Task: estimate the DFT (r2SCAN) result for BaSr6O2(O2)5 (C2/m).
Answer: volume 15.3 Å³/atom

Q: What does DFT (r2SCAN) give for Pd$_5$TlAs (P4/mmm)?
A: The volume is 16.5 Å³/atom.

Q: What does DFT (r2SCAN) give for EuAgP (P63/mmc)?
A: The volume is 22.1 Å³/atom.
As measured, it has a volume of 22.46 Å³/atom (diffraction).

Q: What does r2SCAN+rVV10 give for Ag$_3$TaTe$_4$ (P$\bar{4}$3m)?
A: The volume is 32.1 Å³/atom.

Q: What does DFT (r2SCAN) give for SrNdThAl$_6$ (P6mm)?
A: The volume is 25.2 Å³/atom.

Q: What does DFT (r2SCAN) give for Cs6LaSc(AsO4)4 (P2/m)?
A: The volume is 19.1 Å³/atom.

Q: What does r2SCAN+rVV10 give for Na3YBr6 (C2/m)?
A: The volume is 29.5 Å³/atom.

Q: What does DFT (r2SCAN) give for Li2PO2N (Cmc21)?
A: The volume is 9.5 Å³/atom.